Crystal; Space group; Case; Method; Result; experiment
(11-20) rhombohedral LaCsSTe surface; R3m; film 4.5 angstroms in thickness; hybrid DFT (HSE06); computed band-gap energy 3.25 eV; -
hexagonal Zr2Ga intermetallic; P63/mmc; -; DFT (r2SCAN); volume per atom 20.0 Å^3/atom; Zr2Ga (I4/mcm): volume 20.39 Å³/atom (diffraction)